Simulation summary

According to HSE06 hybrid DFT, a neutral P-site vacancy (VP) (4-fold site) in K₂P₃ (Fmmm, orthorhombic) (30-site supercell) has a calculated max. energy gap near EF of 0.729 eV, a calculated HOMO-LUMO energy gap ΔEHL of 0.729 eV, a total spin magnetic moment of the cell of 1 μ_B and a largest local magnetic moment (spin contribution) of 0.150 μ_B. At the r2SCAN+D3(BJ) level, K substituting for Ca in CaGe2O5 (Pbam) (1 in 4) (remark: doubtful) shows a calculated max. energy gap near EF of 2.450 eV. At the r2SCAN+D4 level, HgZn3S4 (Pm) shows a calculated max. energy gap near EF of 1.597 eV and a calculated HOMO-LUMO energy gap ΔEHL of 1.597 eV. At the r2SCAN+D3(BJ) level, LaAgOSe (P4/nmm, tetragonal) shows a calculated max. energy gap near EF of 1.719 eV and a calculated HOMO-LUMO energy gap ΔEHL of 1.719 eV. According to HISS, a Cl atom occupying a Se lattice site (ClSe) (site 5 of 6) in Rb₂ZnP₂Se₆ (P1̄, triclinic) (substitution level 1/24) has a calculated max. energy gap near EF of 1.535 eV, a calculated HOMO-LUMO energy gap ΔEHL of 1.514 eV, a total spin magnetic moment of the cell of 1 μ_B and a largest local magnetic moment (spin contribution) of 0.267 μ_B. At the SCAN+rVV10 level, a Te atom occupying a Se lattice site (TeSe) in PdSe₂ (P2₁/c, monoclinic) (Te doping level: 6.25%) shows a calculated max. energy gap near EF of 0.600 eV and a calculated HOMO-LUMO energy gap ΔEHL of 0.600 eV. When undoped PdSe2 (Pbca) is measured, the band gap is 0.4 eV (thermal gap). According to HSE03, InGaSSe (Pmn2₁, orthorhombic) has a calculated max. energy gap near EF of 1.709 eV and a calculated HOMO-LUMO energy gap ΔEHL of 1.709 eV. At the HSE06 hybrid DFT level, Se substituting for P (site 2 of 5) in InAl4P5 (Cm) (10% Se) shows a calculated max. energy gap near EF of 2.134 eV and a calculated HOMO-LUMO energy gap ΔEHL of 0.000 eV. At the HSE06 hybrid DFT level, a neutral In-site vacancy (VIn) (next to 2 As and 2 P) in In₅P₂As₂Sb (Cm, monoclinic) (30-site supercell) shows a calculated max. energy gap near EF of 0.532 eV and a calculated HOMO-LUMO energy gap ΔEHL of 0.000 eV. According to SOGGA11-X, 2H-MoSe₂ has a calculated max. energy gap near EF of 2.760 eV and a calculated HOMO-LUMO energy gap ΔEHL of 2.760 eV. Experiment gives it a band gap of 1.1 eV (n-type). According to SCAN+rVV10, BaSbAsO₆ (P312, trigonal) has a calculated max. energy gap near EF of 3.716 eV and a calculated HOMO-LUMO energy gap ΔEHL of 3.716 eV. At the LC-ωPBE level, WMo₂Te₆ (P6̄m2, hexagonal) shows a calculated max. energy gap near EF of 5.261 eV and a calculated HOMO-LUMO energy gap ΔEHL of 5.261 eV. At the HSE06 hybrid DFT level, a Hg atom occupying a Cu lattice site (HgCu) in Cs₄Cu₂SbBi (Amm2, orthorhombic) (substitution level 1/8) (remark: doubtful: the cells may be in different spin or electronic states, so their differences needn't come from the stated change) shows a calculated max. energy gap near EF of 1.014 eV and a calculated HOMO-LUMO energy gap ΔEHL of 0.000 eV. At the mBEEF level, a S atom occupying an As lattice site (SAs) in In₄P₂AsSb (I4̄2m, tetragonal) (substitution level 1/4) shows a calculated max. energy gap near EF of 0.226 eV and a calculated HOMO-LUMO energy gap ΔEHL of 0.000 eV. According to DD-RSH-CAM, a Cl atom occupying a F lattice site (ClF) in LiSrCuF₆ (P312, trigonal) (substitution level 1/18) (remark: doubtful) has a calculated max. energy gap near EF of 6.170 eV. At the TPSSh level, Zn₃Ga₂Se₆ (R3, rhombohedral) shows a calculated max. energy gap near EF of 2.052 eV and a calculated HOMO-LUMO energy gap ΔEHL of 2.052 eV. According to HSE06 hybrid DFT, a Sb atom occupying a P lattice site (SbP) in wurtzite InP (substitution level 1/18) has a calculated max. energy gap near EF of 1.247 eV and a calculated HOMO-LUMO energy gap ΔEHL of 1.247 eV. In the lab, InP (P63mc) shows a band gap of 1.42 eV (nanostructure, 300 K, photoluminescence). At the HSE06 hybrid DFT level, Cd₂SSe (R3m, rhombohedral) shows a calculated max. energy gap near EF of 1.586 eV and a calculated HOMO-LUMO energy gap ΔEHL of 1.586 eV. At the HSE06 hybrid DFT level, a Fe atom occupying a Mn lattice site (FeMn) in K₆MnTe₄ (P6₃mc, hexagonal) (substitution level 1/4) (remark: doubtful) shows a calculated max. energy gap near EF of 2.365 eV. At the DD-RSH-CAM level, an In atom occupying a Ga lattice site (InGa) in ZnGaAsS (R3m, rhombohedral) (substitution level 1/13) shows a calculated max. energy gap near EF of 2.108 eV and a calculated HOMO-LUMO energy gap ΔEHL of 2.108 eV. According to DD-RSH-CAM, TiMnO₄ (P2₁/c, monoclinic) has a calculated max. energy gap near EF of 2.465 eV, a calculated HOMO-LUMO energy gap ΔEHL of 2.465 eV and a largest local magnetic moment (spin contribution) of 2.897 μ_B. At the HSE06+D3(BJ) level, a neutral Ga interstitial in GaCl (C2/m) (32-atom cell) shows a calculated max. energy gap near EF of 0.445 eV and a calculated HOMO-LUMO energy gap ΔEHL of 0.000 eV. According to HSE06 hybrid DFT, an Y atom occupying a Lu lattice site (YLu) (site 2 of 2) in X1-Lu₂SiO₅ (substitution level 1/8) has a calculated max. energy gap near EF of 6.303 eV and a calculated HOMO-LUMO energy gap ΔEHL of 6.303 eV. Experiment gives undoped Lu2SiO5 (C2/c) an optical gap of 6.6 eV (8 K). According to r2SCAN50, Ga5BAs6 (P1) has a calculated max. energy gap near EF of 3.225 eV and a calculated HOMO-LUMO energy gap ΔEHL of 3.225 eV.